First-principles data

| Formula | Space group | Case | Theory | Remark | Result | experiment |
|---|---|---|---|---|---|---|
| Ga4TeS3 | P3m1 | neutral antisite tellurium on the sulfur sublattice (TeS) (site 1 of 3), 32-atom simulation cell | HSE06+D3(BJ) | - | calculated largest eigenvalue gap in the neighborhood of the Fermi level 0.994 eV; calculated energy of the lowest unoccupied state relative to the highest occupied state 0.994 eV | - |
| MgZn7O8 | R3m | neutral O vacancy (site 4 of 8), 48-atom cell | DD-r²SCANH | - | calculated largest eigenvalue gap in the neighborhood of the Fermi level 2.723 eV; calculated energy of the lowest unoccupied state relative to the highest occupied state 2.723 eV | - |
| Zn4SnGeO8 | C2/m | neutral Zn vacancy (6-fold site), 28-atom cell | LDA | - | calculated largest eigenvalue gap in the neighborhood of the Fermi level 1.233 eV; calculated energy of the lowest unoccupied state relative to the highest occupied state 0.000 eV | - |
| BeGePAs | Cc | - | HSE06 | - | calculated largest eigenvalue gap in the neighborhood of the Fermi level 1.414 eV; calculated energy of the lowest unoccupied state relative to the highest occupied state 1.414 eV | - |
| LiGaSi2O6 | C2/c | Ge substituting for Si, 1 in 8 | PBEsol | - | calculated largest eigenvalue gap in the neighborhood of the Fermi level 4.230 eV; calculated energy of the lowest unoccupied state relative to the highest occupied state 4.230 eV | - |
| potassium tantalum oxide | Pm-3m | aluminum atom occupying a tantalum lattice site (AlTa), 1 in every 8 substituted | HSE06 | - | calculated largest eigenvalue gap in the neighborhood of the Fermi level 2.865 eV; calculated energy of the lowest unoccupied state relative to the highest occupied state 0.000 eV | undoped KTaO3 (Pm-3m): band gap 3.5 eV (powder, diffuse reflectance) |
| Ag3PSe4 | P-43n | - | mBEEF | - | calculated largest eigenvalue gap in the neighborhood of the Fermi level 0.579 eV; calculated energy of the lowest unoccupied state relative to the highest occupied state 0.579 eV | - |
| Sn2MoO6 | P4_2/mnm | - | HSE12s | doubtful | calculated largest eigenvalue gap in the neighborhood of the Fermi level 2.030 eV | - |
| MnBaCO3F2 | P6_3/m | chlorine atom occupying an oxygen lattice site (ClO), 1 in every 18 substituted | DD-r²SCANH | - | calculated largest eigenvalue gap in the neighborhood of the Fermi level 5.681 eV; calculated energy of the lowest unoccupied state relative to the highest occupied state 5.681 eV; total spin magnetic moment of the cell 29 Bohr magnetons; maximum spin magnetic moment on a single atom 4.437 Bohr magnetons | - |
| monoclinic aluminium niobate | - | iron atom occupying an aluminum lattice site (FeAl), x_Fe = 25% | LDA+U | - | calculated largest eigenvalue gap in the neighborhood of the Fermi level 2.381 eV; calculated energy of the lowest unoccupied state relative to the highest occupied state 2.381 eV | - |
| strontium dithionate | - | chlorine atom occupying a sulfur lattice site (ClS) in a sheet, x_Cl = 25% | LDA | doubtful | calculated largest eigenvalue gap in the neighborhood of the Fermi level 2.447 eV | - |
| stannous oxalate | C2/c | - | HSE06 | - | calculated largest eigenvalue gap in the neighborhood of the Fermi level 3.810 eV; calculated energy of the lowest unoccupied state relative to the highest occupied state 3.810 eV | - |
| BiSrBaAt | R3m | neutral strontium vacancy (VSr), 28-atom simulation cell | DSH | doubtful | calculated largest eigenvalue gap in the neighborhood of the Fermi level 1.064 eV | - |
| CrO2F2 | P21/c | Nb substituting for Cr, 1 in 8 | r2SCAN | doubtful: this method may have relaxed the cell to another structure than the given one | calculated largest eigenvalue gap in the neighborhood of the Fermi level 1.986 eV; calculated energy of the lowest unoccupied state relative to the highest occupied state 1.986 eV | - |
| Ga5InSb6 | P-4m2 | aluminum atom occupying a gallium lattice site (AlGa) (site 3 of 3), 1 in every 10 substituted | HSE06 | - | calculated largest eigenvalue gap in the neighborhood of the Fermi level 0.693 eV; calculated energy of the lowest unoccupied state relative to the highest occupied state 0.693 eV | - |
| palmierite-type strontium orthovanadate | - | - | LDA | - | calculated largest eigenvalue gap in the neighborhood of the Fermi level 3.657 eV; calculated energy of the lowest unoccupied state relative to the highest occupied state 3.657 eV | band gap 3.45 eV (powder, 295 K, UV-visible diffuse reflectance) |
| ScSb3Se6 | Cm | - | r²SCAN0 | - | calculated largest eigenvalue gap in the neighborhood of the Fermi level 1.485 eV; calculated energy of the lowest unoccupied state relative to the highest occupied state 1.485 eV | - |
| GaIn2PAs2 | P3m1 | - | HSE06 | - | calculated largest eigenvalue gap in the neighborhood of the Fermi level 0.501 eV; calculated energy of the lowest unoccupied state relative to the highest occupied state 0.501 eV | - |
| Zn3CdS3Se | P3m1 | mercury atom occupying a cadmium lattice site (HgCd) (next to 4 S), 1 in every 8 substituted | HSE06 | - | calculated largest eigenvalue gap in the neighborhood of the Fermi level 1.711 eV; calculated energy of the lowest unoccupied state relative to the highest occupied state 1.711 eV | - |
| GaBiTeO6 | P312 | zinc atom occupying a gallium lattice site (ZnGa), 1 in every 6 substituted | HSE06 | - | calculated largest eigenvalue gap in the neighborhood of the Fermi level 3.435 eV; calculated energy of the lowest unoccupied state relative to the highest occupied state 0.000 eV | undoped GaBiTeO6 (P312): band gap 3.49 eV (298 K, UV-vis diffuse reflectance) |
| SnTi2Sr3O9 | P-3m1 | - | DD-r²SCANH | - | calculated largest eigenvalue gap in the neighborhood of the Fermi level 4.875 eV; calculated energy of the lowest unoccupied state relative to the highest occupied state 4.875 eV | - |
| monoclinic lanthanum tantalate | - | niobium atom occupying a tantalum lattice site (NbTa), 1 in every 4 substituted | r²SCAN+D3(BJ) | - | calculated largest eigenvalue gap in the neighborhood of the Fermi level 3.690 eV; calculated energy of the lowest unoccupied state relative to the highest occupied state 3.690 eV | - |
| Al2Cu2S3Te | C2 | - | HSE06 | - | calculated largest eigenvalue gap in the neighborhood of the Fermi level 2.405 eV; calculated energy of the lowest unoccupied state relative to the highest occupied state 2.405 eV | - |
| h-yttrium indium oxide | - | palladium atom occupying an indium lattice site (PdIn), 1 in every 6 substituted | SCAN0 | - | calculated largest eigenvalue gap in the neighborhood of the Fermi level 3.438 eV; calculated energy of the lowest unoccupied state relative to the highest occupied state 3.438 eV; total spin magnetic moment of the cell 1 Bohr magnetons; maximum spin magnetic moment on a single atom 0.732 Bohr magnetons | undoped YInO3 (P63cm): band gap 3.8 eV (powder, diffuse reflectance edge) |
| GeSb4STe6 | P-3m1 | bismuth atom occupying an antimony lattice site (BiSb) (next to 6 Te), 1 in every 12 substituted | r²SCAN+rVV10 | - | calculated largest eigenvalue gap in the neighborhood of the Fermi level 0.275 eV; calculated energy of the lowest unoccupied state relative to the highest occupied state 0.275 eV | - |
| Cu2BaSb2Se6 | P-1 | arsenic atom occupying a selenium lattice site (AsSe) (next to 1 Cu and 2 Sb), 1 in every 18 substituted | HSE06 | - | calculated largest eigenvalue gap in the neighborhood of the Fermi level 0.843 eV; calculated energy of the lowest unoccupied state relative to the highest occupied state 0.000 eV | - |
| HfIn2MgO6 | R3 | neutral indium vacancy (VIn) (site 1 of 2), 40-atom simulation cell | PBEsol | - | calculated largest eigenvalue gap in the neighborhood of the Fermi level 2.393 eV; calculated energy of the lowest unoccupied state relative to the highest occupied state 0.059 eV | - |
| Te4O9 | R-3 | tin atom occupying a tellurium lattice site (SnTe) (4-fold site), 1 in every 8 substituted | r²SCAN+rVV10 | - | calculated largest eigenvalue gap in the neighborhood of the Fermi level 2.800 eV; calculated energy of the lowest unoccupied state relative to the highest occupied state 2.800 eV | - |
| wolframite-type gallium tantalate | - | lutetium atom occupying a tantalum lattice site (LuTa), 1 in every 8 substituted | AM05 | - | calculated largest eigenvalue gap in the neighborhood of the Fermi level 3.102 eV; calculated energy of the lowest unoccupied state relative to the highest occupied state 0.031 eV | undoped GaTaO4 (P2/c): band gap 4.61 eV (powder, diffuse reflectance) |
| ZnCd5S4Te2 | P3m1 | - | HSE06 | - | calculated largest eigenvalue gap in the neighborhood of the Fermi level 0.657 eV; calculated energy of the lowest unoccupied state relative to the highest occupied state 0.657 eV | - |
| wurtzite beryllia | - | - | DD-PBE0 | - | calculated largest eigenvalue gap in the neighborhood of the Fermi level 11.03 eV; calculated energy of the lowest unoccupied state relative to the highest occupied state 11.03 eV | band gap 10.5 eV (wurtzite, approximate value) |
| magnesium sesquicarbide | C2/m | - | HSE06 | - | calculated largest eigenvalue gap in the neighborhood of the Fermi level 2.326 eV; calculated energy of the lowest unoccupied state relative to the highest occupied state 2.326 eV | - |